Computed values

Q: What does r2SCAN meta-GGA give for a chromium dopant on a manganese site in Cu3Au-type MnPt3 (1 in 8) (remark: doubtful: it includes the strain energy of another functional's geometry)?
A: The substitution energy E_sub is 0.8 eV.

Task: estimate the r2SCAN meta-GGA result for Hf2VC3 (hafnium vanadium carbide) [P2/m].
Answer: E_f -0.9 eV atom⁻¹

Task: estimate the PBE+D3 result for Ba2CsI2P [P-6m2].
Answer: computed largest eigenvalue gap in the neighborhood of the Fermi level 1.238 eV and computed electronic gap between occupied and empty levels 1.238 eV

Q: What does DFT (PBEsol) give for a zinc dopant on a copper site in cuprite dicopper oxide (1 in 16)?
A: The cell parameter a is 4.259 angstrom, the average nearest-neighbor distance at the 2-coordinate dopant site is 1.968 angstrom and the relative variation of the volume per atom is 0.798 %.

Q: What does DFT (PBEsol) give for a neutral aluminum vacancy in Ru-Al compound RuAl2 [P4/mmm] (24-atom cell, Ru-rich)?
A: The defect formation energy is 2.4 eV.

Task: estimate the DFT-LDA result for the (11-20) surface of AuCuSn2 [P312] (11.0 Å film).
Answer: computed band gap E_g 0.0 eV

Experimentally, Al2O3 (phase not stated) has a mean surface energy of 0.905 J/m² (polycrystal).
Q: What does rigid-ion Morse (force field) give for the (100) θ-aluminium oxide surface (5.7 Å film)?
A: The γ_surf is 1.7 J m-2.

Q: What does PET-OMat-S (machine-learned potential) give for ordered Cd0.25Hg0.75Te [Pm-3m]?
A: The Debye temperature Θ_D from the average sound velocity is 158.9 K.

Q: What does r2SCAN meta-GGA give for Sn substituting for Al (4-fold site) in CsAl3 [F222] (1 in 18)?
A: The cell parameter a is 9.236 angstrom, the unit-cell parameter b is 9.289 angstrom, the c-axis lattice parameter is 15.82 angstrom, the average nearest-neighbor distance at the 4-coordinate dopant site is 2.765 angstrom and the relative variation of the volume per atom is 0.946 %.

Measurements on PbTe (Fm-3m) find a band gap of 0.29 eV (powder, diffuse reflectance).
Q: What does HSE06@PBE give for rock-salt lead(II) telluride [Fm-3m]?
A: The computed band gap E_g is 1.1 eV.

Task: estimate the DFT (PBE) result for a chlorine dopant on an oxygen site (6-fold site) in double perovskite strontium nickel tungstate [I4/m] (1 in 18) (remark: doubtful).
Answer: total spin magnetic moment of the cell 5 μ_B and largest local magnetic moment (spin contribution) 1.446 μ_B

Q: What does AM05 give for RhO2 (rhodium(IV) oxide) [P42/mnm]?
A: The density of states N(E) averaged over approximately E_F ± 0.4 eV is 0.562 states/eV per atom.